## IrSi₃ in P6₃mc
LDA results
lattice parameter along the a axis: 4.715 Å
c lattice constant: 6.270 Å
experiment: a = 4.35, c = 6.63 Å (hexagonal)

## Heusler Rh₂MnSn in Fm3̄m
r2SCAN results
lattice parameter along the a axis: 6.258 Å
experiment: a = 6.252 Å (L21, 298 K)

## NbRh₃ in Pm3̄m
PBE0 results
lattice parameter along the a axis: 3.847 Å
experiment: a = 3.857 Å (diffraction)

## CaZnOS in P6₃mc
r2SCAN+D3 results
lattice parameter along the a axis: 3.733 Å
c lattice constant: 11.254 Å
experiment: a = 3.757 Å (hexagonal)

## chalcopyrite CuAlS₂
PBE results
lattice parameter along the a axis: 5.333 Å
c lattice constant: 10.559 Å
experiment: a = 5.31 Å (chalcopyrite, X-ray diffraction)

## L12 PdCu₃
rev-vdW-DF2 results
lattice parameter along the a axis: 3.695 Å
experiment: a = 3.7 Å (L1_2 (AuCu3 type), composition approximate)

## Cu2MgSiS4 in Pmn21
HSE06 results
lattice parameter along the a axis: 7.572 Å
lattice parameter b: 6.470 Å
c lattice constant: 6.198 Å
experiment: a = 7.563, b = 6.448, c = 6.179 Å (single crystal, single-crystal X-ray diffraction, on the paper's own axes)

## AlN in F4̄3m
r2SCAN0 results
lattice parameter along the a axis: 4.347 Å
experiment: a = 4.38 Å (zincblende, metastable polytype)

## Ni2In-type MnPtGa
r2SCAN+D4 results
lattice parameter along the a axis: 4.314 Å
c lattice constant: 5.548 Å
experiment: a = 4.328, c = 5.576 Å (diffraction)

## tetragonal Na3SbS4 in P-421c
HSE06 results
lattice parameter along the a axis: 7.181 Å
c lattice constant: 7.343 Å
experiment: a = 7.167, c = 7.299 Å (298 K, powder XRD)

## calcite-type MgCO₃
rev-vdW-DF2 results
lattice parameter along the a axis: 4.664 Å
c lattice constant: 14.994 Å
experiment: a = 4.63, c = 15.02 Å (magnesite)

## A15 V₃Ir in Pm3̄n
optB88-vdW results
lattice parameter along the a axis: 4.775 Å
experiment: a = 4.788 Å (A15)

## tetragonal AgGaS₂
r2SCANh results
lattice parameter along the a axis: 5.758 Å
c lattice constant: 10.366 Å
experiment: a = 5.743, c = 10.26 Å (chalcopyrite)

## spinel CoCr₂O₄ in Fd3̄m
HSE06 results
lattice parameter along the a axis: 8.329 Å
experiment: a = 8.34 Å (H1_1 (spinel type), diffraction)

## empressite (AgTe)
r2SCAN+rVV10 results
lattice parameter along the a axis: 19.889 Å
lattice parameter b: 8.942 Å
c lattice constant: 4.656 Å
experiment: a = 20.1, b = 8.882, c = 4.614 Å (diffraction, on the paper's own axes)

## AlOCl in Pmmn
r2SCAN0 results
lattice parameter along the a axis: 3.132 Å
lattice parameter b: 3.597 Å
c lattice constant: 8.076 Å
experiment: a = 3.61, b = 3.62, c = 7.67 Å (diffraction, on the paper's own axes)